wurtzite CdTe (space group P63mc)
functional: HSE06@PBE
calculated smallest direct gap: 1.538 eV
measured: CdTe (P63mc): band gap = 1.47 eV (film, UV-Vis absorption)

SSe3Sn4 (space group Pm), +2% [001] uniaxial strain
functional: rev-vdW-DF2
remark: doubtful
hole mass (harmonic mean over directions): 0.360 m_e

Al3N7Sc4 (space group Cm)
functional: PET-OMat-S (machine-learned potential)
bulk modulus: 206 GPa

TiNiGePb (space group Pmn21)
functional: GGA-PBEsol
density of states within about 0.2 eV of the Fermi level: 0.435 states/eV per atom

O3SrTi (space group P4mm)
functional: r2SCAN+rVV10
calculated smallest direct gap: 2.691 eV
measured: O3SrTi (cubic perovskite, Pm-3m): smallest direct gap = 3.75 eV

MgZnO2 (space group P-1)
functional: MACE-MPA-0 (machine-learned potential)
formation energy: -2.14 eV per atom

HfO8Si2Zr (space group Pm)
functional: GGA-PBE
electron effective mass: 1.94 electron masses

CoNi3GeSi3 (space group Pm)
functional: r2SCAN+rVV10
remark: doubtful: it includes the strain energy of another functional's geometry
formation energy: -0.42 eV per atom

GeSi11 (space group Pmm2)
functional: SevenNet-0 (machine-learned potential)
volume: 20.6 Å³ per atom

GeSi (space group Pmma)
functional: GW (G₀W₀@PBEsol)
calculated band gap: 0.77 eV
measured: Si0.5Ge0.5 (alloy, amorphous): optical gap = 1.45 eV (film, hydrogenated a-Si,Ge:H, about 50 at.% Ge, glow discharge, Tauc plot)

F2O2SmY (space group R3m)
functional: SevenNet-0 (machine-learned potential)
lowest optical phonon at the zone centre (negative if imaginary): 109.0 cm⁻¹

ZrTi4N5 (space group I4/m), +1% biaxial strain in the (001) plane
functional: GFN1-xTB (tight binding)
energy relative to the unstrained cell: 2.858 meV/atom
mean in-plane stress, positive in tension: 3.965 GPa

BaSr2Ti3O9 (space group P-3m1), +2% biaxial strain in the (0001) plane
functional: rigid-ion Morse (force field)
volume: 12.7 Å³ per atom

Ba2O6RuTi (space group P4/mmm), -1.5% biaxial (001) strain at constant perpendicular cell length
functional: LDA
remark: doubtful
magnetic moment: 0.00 μB per atom

Hf2Si3N5 (space group I4/mmm)
functional: PET-OMat-S (machine-learned potential)
lowest optical phonon at the zone centre (negative if imaginary): -313.6 cm⁻¹

CSi (space group P-6m2), +2% strain along the [1-100] axis, no transverse cell relaxation
functional: rev-vdW-DF2
energy relative to the unstrained cell: 8.704 meV/atom
uniaxial stress, positive in tension: 10.02 GPa